Computed values

Experiment gives C18Br2F10N2S2 (P21/c) at ambient pressure a volume of 14.10 Å³/atom (110 K, diffraction). According to r²SCAN+D3(BJ), C₁₈Br₂F₁₀N₂S₂ (P2₁/c) (at 8 GPa) has a volume of 11.0 Å³ per atom.

According to PBEsol+DMFT, MnF3 (Pm-3m) has a largest lasting moment of a d shell in the paramagnet of 3.897 μB and a largest instantaneous moment of a d shell of 3.950 μB.

According to DFT (PBEsol), Mn₆S₄SeTe (Cm) (in the unit cell of Cd₆S₄SeTe) has a magnetic moment of 2.49 μB per atom.

According to r²SCAN+SOC, TiTaGe₂Si₂ (F222) has a volume of 15.0 Å³ per atom.